formula & symmetry & system & theory & remark & result & measured \\
\hline
SnCdLi$_{2}$TeSe$_{3}$ & Cm & - & PBEsol & - & mean electron mass 0.15 m_e & - \\
TiAl2 & P21/m & - & HSE06 & - & density of states within about 0.2 eV of the Fermi level 0.441 states/eV per atom & - \\
BaLiAs & P6$_{3}$/mmc & - & PBEsol & - & hole mass (harmonic mean over directions) 0.191 m_e & - \\
Ba2Sb2O7 & Imma & - & r2SCAN & - & energy of formation -2.24 eV/atom & - \\
Sc$_{2}$CaSrAs$_{2}$O$_{2}$ & Pm & - & PBEsol & doubtful: it relaxed to a cell whose proportions differ from the given one's by over 8% & computed band gap 0.00 eV & - \\
CuSrLiF$_{6}$ & P312 & uniaxially strained by +2.25% along [1-100] & r2SCAN & - & lowest optical phonon at the zone centre (negative if imaginary) 82.65 cm⁻¹ & - \\
1T-titanium(IV) selenide & P-3m1 & uniaxially strained by -2.4% along [1-100] & HSE06+D3(BJ) & - & density of states within about 0.2 eV of the Fermi level 0.134 states/eV per atom & - \\
AlZn$_{2}$Y$_{4}$Mg & R-3m & - & HSE06 & - & energy of formation -0.36 eV/atom & - \\
Tl$_{3}$Bi$_{3}$Se$_{2}$STe$_{3}$ & Cm & - & r2SCAN & - & energy of formation -0.41 eV/atom & - \\
ReB2-type RuB2 & P63/mmc & - & HSE06 & - & computed band gap 0.00 eV & RuB2 (Pmmn): band gap = 0 eV (a metal, no gap) \\
GaIrRuV & F-43m & at 3 GPa & r2SCAN & - & lattice constant a 5.991 Å; density 12.79 g/cm³; mean distance to the nearest neighbour 2.594 Å; shortest distance from V to its first shell of neighbours 2.594 Å; longest distance from V to its first shell of neighbours 2.594 Å; change in volume -1.127 % & - \\
RhNi$_{3}$Mn$_{2}$Sc$_{2}$ & Fmmm & - & r2SCAN & - & density 6.976 g/cm³; mean distance to the nearest neighbour 2.636 Å; lattice constant a 6.606 Å; lattice constant b 8.220 Å; lattice constant c 8.394 Å; mean distance from Rh to its 8 nearest neighbours 2.653 Å & - \\
Sb$_{2}$S$_{2}$Se & R-3m & - & rVV10 & - & lowest optical phonon at the zone centre (negative if imaginary) 51.34 cm⁻¹ & - \\
NbTaMo$_{2}$C$_{4}$ & Pmm2 & - & PBEsol & - & volume 10.6 Å³/atom & - \\
CuAuSr$_{2}$ & Fm-3m & - & HSE06 & - & energy of formation -0.31 eV/atom & - \\
MoCo3Si4 & R3 & - & PET-OMat-S (machine-learned potential) & - & shear modulus (Hill average) 86.94 GPa; Young's modulus (Hill average) 225.4 GPa; elastic constant C11 297.9 GPa; elastic constant C12 113.0 GPa; elastic constant C13 135.9 GPa; elastic constant C33 292.5 GPa & - \\